Computed values

compound  symmetry  case  method  remark  result  measured
Mg2PbI3Br3  Pm, no. 6  -  PBE+D3(BJ)  -  E_form -1.34 eV per atom  -
LiSe  P63/mmc  -  PET-OMat-S (machine-learned potential)  -  E_form -0.90 eV per atom  -
(001) rutile tin(IV) oxide surface  -  4.8 Å film  MACE-MPA-0 (machine-learned potential)  -  surface energy γ 1.97 J m⁻²  -
rock-salt LaSe  Fm-3m  (001) surface, 12.2 Å film  BLYP  doubtful: it includes the strain energy of another functional's geometry  surface energy γ 0.36 J m⁻²  -
GeSb2Se2Te2  R3m  -  DFT-r2SCAN  doubtful: the k-points may have missed a band edge, or a crossing of bands  conduction-band effective mass 0.26 m_0  -
Janus PtSSe  P3m1  sheet, 3 layers  PBE+D3(BJ)  doubtful  work function φ 5.58 eV  -
(100) AlGa2As2Sb surface  Pmn2_1, no. 31  4.1 Å film  HSE06@PBE  -  calculated lowest direct bandgap 2.245 eV  -
(010) GaIn2YN4 surface  Cm, no. 8  5.4 Å film  r2SCAN+D3(BJ)  -  surface energy γ 1.55 J m⁻²  -
PbSn3Co4Nb4  P-43m, no. 215  tin-site bismuth, 1 in 6  DFT-PBEsol  doubtful  M_tot per cell 0.363 Bohr magnetons; maximum local spin moment 0.039 Bohr magnetons  -
AlCuAg  P3m1, no. 156  neutral silver-on-copper antisite defect, 27-atom cell  DFT (LDA)  -  density of states N(E) averaged over approximately EF ± 0.4 eV 0.310 states/eV per atom  -
(11-20) GaIn2AsSb2 surface  P3m1, no. 156  6.7 Å film  DFT-PBE  -  ionisation energy 4.74 eV  -
MgCd2SeTe2  P3m1  (11-20) surface, 9.1 Å film  DFT-PBE  -  average nearest-neighbor distance ⟨dNN⟩ 2.699 Å; film thickness (nucleus to nucleus) 7.594 Å; shortest interatomic distance d_min 2.550 Å  -
MoWTaAsP2  Cm, no. 8  -  SevenNet-l3i5 (machine-learned potential)  -  E_form -0.53 eV per atom  -
(11-20) FeNi surface  R-3m, no. 166  8.8 Å film  PW91  -  net magnetic moment μ 1.69 μ_B/atom  -
WNbSe4  P-6m2, no. 187  -  rev-vdW-DF2  -  density of states N(E) averaged over approximately EF ± 0.4 eV 0.408 states/eV per atom  -
(110) LiSi2N3 surface  Cmc2_1, no. 36  4.6 Å film  PBE0@PBE  -  calculated Eg 5.26 eV  bulk LiSi2N3 (Cmc21): optical gap = 6.4 eV (the energy of exciton creation, at an unstated temperature, by diffuse reflectance)